When silver zinc chloride (AgZnCl₃) in C2/c is calculated with r²SCAN+rVV10, the V/N is 23.4 Å3/atom.

We ran r2SCAN on hafnium tantalum carbide (HfTa₃C₄) in Cmmm and found that its V/N is 11.4 Å3/atom.

We ran r2SCAN on Mo₅Mn intermetallic in P4/mmm and found that its V/N is 15.2 Å3/atom.

When ordered Ba₀.₂Sr₀.₈O in R-3m is calculated with r2SCAN, the V/N is 17.9 Å3/atom.

We ran r²SCAN+rVV10 on Cu2BeSiTe4 in I-4 and found that its V/N is 24.7 Å3/atom.

We ran HSE06 on Pb2CrO5 in C2/m and found that its V/N is 16.7 Å3/atom. As measured, it has a volume of 16.27 Å³/atom (293 K, diffraction).

When ruthenium iridium telluride (RuIr₂Te₆) in C2/m is calculated with r2SCAN, the V/N is 24.0 Å3/atom.

When Y₂CH in P3m1 is calculated with r2SCAN, the V/N is 17.4 Å3/atom.

We ran r2SCAN on palladium cadmium boride (Pd₆Cd₂B) in Fm-3m and found that its V/N is 15.0 Å3/atom.

When gold vanadium oxide (Au₂V₂O₇) in P-1 is calculated with r²SCAN+U, the V/N is 15.8 Å3/atom.

We ran r2SCAN on bismuth scandium sulfide (Bi₃ScS₆) in P2₁/m and found that its V/N is 23.7 Å3/atom.

When TaNiPt₂ intermetallic in I4/mmm is calculated with r2SCAN, the V/N is 14.5 Å3/atom.

We ran HSEsol on K₂HgGeSe₄ in I-42m and found that its V/N is 27.0 Å3/atom.

We ran optB86b-vdW on hafnium titanium telluride (Hf₂TiTe₂) in I4/mmm and found that its V/N is 23.6 Å3/atom.

We ran r²SCAN+rVV10 on Ba4Mg in C2/m and found that its V/N is 57.7 Å3/atom.

We ran r2SCAN on hcp hafnium in P6₃/mmc and found that its V/N is 22.4 Å3/atom. In experiments on it, the volume is 22.38 Å³/atom (diffraction).